First-principles data

1. NiHfS3 (space group R3c): r2SCAN+rVV10 mean atomic volume 18.6 Å3/atom
2. tetragonal ScMnN2 (space group P4/nmm): DFT-r2SCAN mean atomic volume 10.3 Å3/atom
3. YRuSn2 (space group Cmcm), no spin: DFT-r2SCAN mean atomic volume 21.6 Å3/atom
4. monoclinic HfMg3O5 (space group P21/c): DFT-r2SCAN mean atomic volume 10.5 Å3/atom
5. orthorhombic CoFe3Li4As4 (space group Pban): DFT-r2SCAN mean atomic volume 15.4 Å3/atom
6. Sc2TaWFe8 (space group P3m1): DFT-r2SCAN mean atomic volume 13.8 Å3/atom
7. C14 Laves phase Fe2Ta: DFT-PBEsol mean atomic volume 12.3 Å3/atom
8. monoclinic ordered AlSb0.8P0.2 (space group C2): r2SCAN+rVV10 mean atomic volume 27.2 Å3/atom
9. rhombohedral Mn3V2C3 (space group R-3m), spin-restricted: DFT-r2SCAN mean atomic volume 9.3 Å3/atom
10. monoclinic Ti5Ge (space group P21/m): DFT-r2SCAN mean atomic volume 16.4 Å3/atom
11. monoclinic CrAl2Li2O5 (space group C2/m): r2SCAN+U mean atomic volume 8.6 Å3/atom
12. tetragonal AgCsS (space group P4/nmm): DFT-r2SCAN mean atomic volume 28.1 Å3/atom
13. zincblende palladium monocarbide: r2SCAN+rVV10 mean atomic volume 12.7 Å3/atom
14. LiMnMoO4F (space group Cc): DFT-r2SCAN mean atomic volume 13.7 Å3/atom
15. trigonal Ta3N3SeS2 (space group P-31m): B3LYP mean atomic volume 25.7 Å3/atom
16. Zn2SiO4 (space group R-3): DFT-HSE06 mean atomic volume 12.5 Å3/atom [experimental value: volume 12.52 Å³/atom (diffraction)]